First-principles data

compound & symmetry & system & theory & remark & result & experimental value \\
\hline
UOS & P4/nmm, tetragonal & - & PBEsol+U & - & maximum atom-resolved spin moment 2.033 μB & ordered moment 1.9 μB (for U, 4.2 K, neutron diffraction at liquid-helium temperature) \\
Ca4TiN4 & P-1 & -2% uniaxial strain along [001] & DFT-PBEsol & - & electron effective mass m* 0.51 m₀ & - \\
Co4CuIn3 & P4/mmm, tetragonal & - & DFT-PBEsol & - & net magnetization 0.16 μB per atom & - \\
Zr2TaNbGe2 & Immm, orthorhombic & - & BEEF-vdW & doubtful: it includes the strain energy of another functional's geometry & heat of formation -0.64 eV per atom & - \\